- sinoite (Si2N2O), -3% (010) biaxial strain, out-of-plane dimension fixed: r²SCAN minimum optical phonon frequency ω_min at the Γ point (imaginary modes negative) 212.2 1/cm
- Ag1 Se1 Te1 Zr1 in R3m, #160, under 6 GPa pressure: GGA-PBEsol average volume per atom 21.2 Å³/atom
- Hf1 Mg1 O7 Si2 in C2, #5, +1.5% uniaxial strain parallel to [010]: GGA-PBE cell parameter a 6.544 Å, b-axis length 8.620 Å, lattice constant c 4.733 Å, ρ 4.753 g/cc, mean nearest-neighbour (NN) spacing 1.720 Å, minimum distance from Hf to its nearest neighbors 2.050 Å
- ordered Ge0.25Si0.75C in P3m1, #156: WC calculated E_gap 1.90 eV
- lead titanium ruthenium oxide Pb2TiRuO6 in I4/m, #87: GGA-PBE formation energy from the elements -1.61 eV per atom
- sodium manganese oxide NaMnO2 in P-1, #2, +1% uniaxial strain parallel to [001]: HSE03 (remark: doubtful: it includes the strain energy of another functional's geometry) E_strain 1.350 meV/atom
- ordered GeS0.5Te0.5 in Cm, #8, -1.2% uniaxial strain parallel to [100]: GGA-PBEsol m_e* 0.14 m₀
- WC-type WN: GGA-PBEsol near-Fermi-level density of states (DOS, window half-width ≈ 0.2 eV) 0.517 states/eV per atom, average electron speed at the Fermi level 7.012 10⁵ m/s
- cobalt nickel silicide CoNiSi4 in P4/mmm, #123, -4.5% (001) biaxial strain, out-of-plane dimension fixed: SevenNet-0 (machine-learned potential) (remark: without LO-TO splitting) highest Γ-point phonon frequency 445 1/cm
- C1 Si7 in R3, #146: GGA-PBE near-Fermi-level density of states (DOS, window half-width ≈ 0.2 eV) 0.139 states/eV per atom
- Ge2 Nb3 Si2 Zr1 in Pmm2, #25, -1.6% equibiaxial strain in (001): GGA-PBEsol average volume per atom 16.3 Å³/atom
- niobium tungsten selenide NbW3Se8 in Pmm2, #25: GGA-PBE (remark: doubtful: it includes the strain energy of another functional's geometry) formation energy from the elements -0.62 eV per atom
- cubic perovskite SrNbO3, -0.75% equibiaxial strain in (110): SevenNet-l3i5 (machine-learned potential) average volume per atom 13.6 Å³/atom [lab value: unstrained SrNbO3 (Pnma): volume 13.07 Å³/atom (diffraction)]
- TiFe in Pm-3m, +2.4% biaxial strain in the (001) plane: EAM (force field) average volume per atom 14.3 Å³/atom [lab value: unstrained TiFe (Pm-3m): volume 13.18 Å³/atom (diffraction)]
- B2 CoFe: DFT-LDA (remark: doubtful: it includes the strain energy of another functional's geometry) formation energy from the elements 0.06 eV per atom
- Y2ScInN4 in I-4m2, +4.5% biaxial strain in the (001) plane: GGA-PBE out-of-plane strain ε_⊥ for the (001) orientation -2.928 %
- gallium aluminum oxide GaAlO3 in R-3c, #167: PET-OMat-S (machine-learned potential) average volume per atom 9.5 Å³/atom
- WC-type VN in P-6m2, #187: GFN1-xTB (tight binding) average volume per atom 7.8 Å³/atom [lab value: VN (Fm-3m): volume 8.82 Å³/atom (293 K, diffraction)]
- ordered Sn0.5GeSi1.5N4 in C2/m, #12, +3.6% uniaxial strain parallel to [100]: HSE06@PBE calculated min. direct gap 2.156 eV
- Hg1 Se1 Te2 Zn2 in I-4m2, #119, at the lattice parameters of Cd2HgSeTe2: GGA-PBEsol single-crystal elastic constant C44 22.34 GPa, ν (Hill average) 0.200, v_L (polycrystal) 2.915 km s⁻¹, polycrystalline shear wave velocity 1.786 km s⁻¹, Debye temperature from elastic constants 184.3 K
- intermetallic Gd2Os3Ga8Al2 in P4/mbm, #127: PBE+U formation energy from the elements -0.40 eV per atom
- Ca2 P1 Sb1 Se6 in Fm-3m, #225: GGA-PBE near-Fermi-level density of states (DOS, window half-width ≈ 0.2 eV) 0.664 states/eV per atom
- ordered Mg0.5Zn0.5Br2 in P2/m, #10: PBE+D3(BJ) bulk modulus K 22 GPa
- TiNiSi4 in Amm2, at 5 GPa: GGA-PBEsol average volume per atom 12.6 Å³/atom
- Ta5NbC6 in C2/m, +0.8% uniaxial strain along [100]: PET-OMAD-S (machine-learned potential) average volume per atom 11.0 Å³/atom
- yttrium scandium indium nitride YSc2In3N6 in I4mm, #107: optB88-vdW (remark: doubtful: it includes the strain energy of another functional's geometry) E − E(P4mm order, 40% unlike pairs) -5.509 meV/atom
- intermetallic ZrTi2Zn2Sn2 in Fmmm, #69: AM05 (remark: doubtful: the average over energy may be far from the value at the Fermi level itself, and can even change the other way) near-Fermi-level density of states (DOS, window half-width ≈ 0.2 eV) 0.728 states/eV per atom
- Al3 As2 N1 in I-4m2, #119: r²SCAN single-crystal elastic constant C33 127.3 GPa, single-crystal elastic constant C44 65.54 GPa, ν (Hill average) 0.266, calculated Vickers hardness (empirical relation) 8.433 GPa, v_L (polycrystal) 6.767 km s⁻¹, polycrystalline shear wave velocity 3.821 km s⁻¹
- intermetallic Fe5Co4Ni in P4/mmm, #123: GGA-PBE formation energy from the elements -0.03 eV per atom
- ZrGe2O6 in C222: GGA-PBEsol (remark: doubtful) hole effective mass (harmonic mean over directions) 2.750 m₀
- L1₂-ordered AgPt3: WC near-Fermi-level density of states (DOS, window half-width ≈ 0.2 eV) 0.937 states/eV per atom
- chromium nitride CrN in I4/mmm, #139, +2% uniaxial strain parallel to [001]: GGA-PBEsol mean transverse normal strain -0.257 %